We ran r²SCAN on CMgNi<sub>3</sub> (Pm-3m) and found that its atomic volume is 11 Å3/atom. When GeSi<sub>5</sub>Sn<sub>2</sub> (P-42m) is calculated with SevenNet-0 (machine-learned potential), the atomic volume is 24 Å3/atom. We ran LDA on BaReH9 (P63/mmc) and found that its atomic volume is 10 Å3/atom. We ran PET-OMat-S (machine-learned potential) on Bi3SbS2Te4 (Cm) (remark: doubtful: it relaxed to a cell whose proportions differ from the given one's by over 8%) and found that its atomic volume is 35 Å3/atom. We ran PET-OMat-S (machine-learned potential) on Ag<sub>3</sub>CuIn<sub>8</sub> intermetallic (C222) (remark: doubtful: it relaxed to a cell whose proportions differ from the given one's by over 8%) and found that its atomic volume is 23 Å3/atom. When BrNi<sub>2</sub>P (R3m) is calculated with GGA-PBE, the atomic volume is 18 Å3/atom. We ran GGA-PBE on Pb2Si3C5 (R3m) and found that its atomic volume is 13 Å3/atom. We ran PET-MAD-S 1.6 (machine-learned potential) on B4PN3 (P-43m) and found that its atomic volume is 7 Å3/atom. When Cd<sub>3</sub>SeTe<sub>3</sub>Zn (R3m) is calculated with LDA, the atomic volume is 30 Å3/atom. Experimentally, unstrained C (Fd-3m) has a volume of 5.67 Å³/atom (293 K, diffraction). We ran PET-MAD-S 1.6 (machine-learned potential) on C (Fd-3m) (+0.5% biaxial strain in the (001) plane) and found that its atomic volume is 6 Å3/atom. We ran GGA-PBEsol on GeSiO4 (P21) and found that its atomic volume is 15 Å3/atom. When Al<sub>4</sub>In<sub>2</sub>NSb<sub>5</sub> (P3m1) (pressure: 4.5 GPa) is calculated with GGA-PBEsol, the atomic volume is 26 Å3/atom. Measurements on AlBO3 (R-3c) find a volume of 7.91 Å³/atom (diffraction). We ran SevenNet-l3i5 (machine-learned potential) on calcite-type aluminum orthoborate (R-3c) and found that its atomic volume is 8 Å3/atom. We ran GGA-PBEsol on HfTiC2 (P4/mmm) and found that its atomic volume is 11 Å3/atom. When O<sub>6</sub>Si<sub>2</sub>Sn (C2) is calculated with rigid-ion Morse (force field), the atomic volume is 15 Å3/atom. Experiment gives NiSi2 (Fm-3m) a volume of 13.17 Å³/atom (diffraction). When NiSi<sub>2</sub> (nickel disilicide) (Fm-3m) is calculated with r²SCAN, the atomic volume is 13 Å3/atom. When yttrium scandium indium nitride (YSc<sub>4</sub>InN<sub>6</sub>) (C2/m) (+2.4% isotropic strain within the (001) plane) is calculated with r²SCAN, the atomic volume is 13 Å3/atom. We ran SevenNet-l3i5 (machine-learned potential) on SbMnO3 (P63/mmc) and found that its atomic volume is 14 Å3/atom. When TiW2 (Fmmm) is calculated with MACE-MPA-0 (machine-learned potential), the atomic volume is 16 Å3/atom. Experimentally, Li2AgAl (F-43m) has a volume of 16.00 Å³/atom (diffraction). We ran rev-vdW-DF2 on Li2AgAl (F-43m) and found that its atomic volume is 16 Å3/atom. When AlBN<sub>2</sub> (Pmm2) (pressure: 4.5 GPa) is calculated with r²SCAN+rVV10, the atomic volume is 10 Å3/atom. When Y2PbSnO6 (R32) is calculated with MACE-MPA-0+D3(BJ) (machine-learned potential), the atomic volume is 15 Å3/atom. When MgCaZnO3 (P3m1) is calculated with GGA-PBEsol, the atomic volume is 14 Å3/atom. We ran SevenNet-0 (machine-learned potential) on AuCuIn intermetallic (P6<sub>3</sub>/mmc) and found that its atomic volume is 17 Å3/atom. When O<sub>6</sub>Si<sub>2</sub>Zr (C222) is calculated with GGA-PBEsol, the atomic volume is 17 Å3/atom. In experiments on unstrained Zr (P63/mmc), the volume is 23.28 Å³/atom (diffraction). We ran PET-OMAD-S (machine-learned potential) on α-zirconium (P6<sub>3</sub>/mmc) (under uniaxial strain of +1% in the [0001] direction) and found that its atomic volume is 23 Å3/atom. When TiSi2O6 (C222) (C222 order with 67% unlike pairs) is calculated with rigid-ion Morse (force field), the atomic volume is 16 Å3/atom. When KCuH3 (I4/mcm) (+1.2% uniaxial strain along [110]) is calculated with GGA-PBEsol, the atomic volume is 11 Å3/atom. Measurements on O5Pb2S (C2/m) find a volume of 15.39 Å³/atom (diffraction). When O<sub>5</sub>Pb<sub>2</sub>S (C2/m) is calculated with r²SCAN, the atomic volume is 16 Å3/atom. We ran RPBE on C<sub>2</sub>SiTi (P3m1) and found that its atomic volume is 12 Å3/atom. When zirconium tungsten titanium silicide (ZrW<sub>2</sub>TiSi<sub>4</sub>) (Pm) (+0.75% isotropic strain within the (001) plane) is calculated with MACE-MPA-0 (machine-learned potential) (remark: doubtful: it relaxed to a cell whose proportions differ from the given one's by over 8%), the atomic volume is 15 Å3/atom. When HgS<sub>2</sub>SeZn<sub>2</sub> (P3m1) is calculated with LDA, the atomic volume is 21 Å3/atom.